Calculated properties

orthorhombic MgAlSiP₃ [#20], temperature: 300 by r²SCAN => phonon thermal conductivity κ_ph in the direction where it is highest, from the Boltzmann equation with r2SCAN at 300 K 37.75 W/(m·K), r2SCAN-BTE orientationally averaged lattice thermal conductivity at 300 K in the isotopically pure limit 34.06 W/(m·K), four-phonon contribution to the total scattering rate of heat-carrying phonons at 300 K (BTE, r2SCAN) 6.2 %, phonon mean-free-path at a normalised accumulated thermal conductivity of 0.5 at 300 K (Peierls–Boltzmann equation, r²SCAN) 233.5 nm, κ_L along a at 300 K (BTE, r2SCAN) 28.62 W/(m·K), BTE-calculated b-direction phonon thermal conductivity κ_ph at 300 K in r2SCAN 33.71 W/(m·K)
Mg6MnS8 [Fm-3m] by r²SCAN => net magnetic moment μ 0.00 Bohr magnetons per atom
Zr5N6 [C2/m] by r²SCAN => bulk modulus 219 GPa
Ca2BN2Cl [R-3m] by HSE06 => calculated E_gap 4.25 eV; vs experimental value: Ca2BN2Cl (Pnma): band gap 3.99 eV (powder, diffuse reflectance)
trigonal Li₂CaO₂ [#164] by DD-RSH-CAM => calculated E_gap 8.50 eV
tetragonal LiHgTaS₄ [#82] by r2SCAN+rVV10 => average volume per atom 23.7 A^3/atom
orthorhombic Ba₂Ta₂O₇ [#63] by HSE06 => net magnetic moment μ 0.00 Bohr magnetons per atom
CaZnSn3O8 [P63mc] by r²SCAN => shear modulus μ 44 GPa, elastic modulus (E) 109 GPa
hexagonal V₉CON₇ [#187] by r²SCAN => net magnetic moment μ 0.00 Bohr magnetons per atom
tetragonal Cr₃CN₂ [#123] by r²SCAN => net magnetic moment μ 0.03 Bohr magnetons per atom
tetragonal CuGaGe₂P₄ [#121] by HSE06 => net magnetic moment μ 0.00 Bohr magnetons per atom
tetragonal Ta₂VB₂(211) [#127] by r²SCAN => surface energy 3.64 J m-2
trigonal ScAlF₆ [#149], temperature: 300 by HSE06 => lattice thermal conductivity along the most conductive direction at 300 K from the Boltzmann transport equation with HSE06 15.67 W/(m·K), κ_L,avg (300 K, isotopically pure, BTE, HSE06) 10.90 W/(m·K), relative weight of the four-phonon channel in the scattering of phonons that carry heat, from HSE06-based Boltzmann transport at 300 K 8.4 %, κ-weighted median phonon MFP (HSE06, BTE, 300 K) 34.8 nm, κ_L along a at 300 K (HSE06, BTE) 8.52 W/(m·K), bb component of the lattice thermal conductivity tensor at 300 K (BTE with HSE06 force constants) 8.52 W/(m·K)
TcMnB2 [I41md] by r²SCAN => enthalpy of formation -0.45 eV per atom
monoclinic CeVO₃ [#11] by r2SCAN+U => volumetric mass density 6.61 g/cm^3, energy relative to competing phases -48 meV atom⁻¹, density of states at the Fermi level 0.72 per eV per atom; vs experimental value: CeVO3 (perovskite, Pnma): density 6.69 g/cm³ (from unit-cell volume)
tetragonal Ca₇ZrIrZn [#129] by r²SCAN => ratio of the second-largest to the largest principal plasma energy 1, solar absorptivity of a planar surface 35 %, visible light transmittance of a film 10 nm thick 59 %, plasmonic quality factor −ε_1/ε_2 at 633 nm 1.18, reflectance (633 nm) 64 %, difference in reflectivity between polarization directions at a wavelength of 633 nm 2 points
half-Heusler ScNiSb by r²SCAN => average volume per atom 18.7 A^3/atom
orthorhombic NiGe [#63] by r²SCAN => shear modulus μ 43 GPa, elastic modulus (E) 118 GPa
tetragonal InOBr [#87] by r2SCAN+rVV10 => net magnetic moment μ 0.00 Bohr magnetons per atom
monoclinic Tl₃PbZrTe₄I [#14] by r2SCAN+rVV10 => average volume per atom 34.7 A^3/atom
cubic Hf₈ReOs₇ [#221] by r²SCAN => enthalpy of formation -0.74 eV per atom
trigonal Ni₃P [#165] by r²SCAN => enthalpy of formation -0.43 eV per atom; vs experimental value: Ni3P (I-4): formation enthalpy -200.2 kJ/mol (298 K, relative to white phosphorus)
orthorhombic Ba₂CuO₃ [#63] by r2SCAN+U with independent particles and r2SCAN+U's gap => spread of the absorption onset energy E_onset between polarisations 1.48 eV, high-frequency dielectric constant ε_∞ in the independent-particle approximation 5.95, α(589 nm) 25.04 per μm
rhombohedral Re₂C [#160] by vdW-DF-cx => net magnetic moment μ 0.00 Bohr magnetons per atom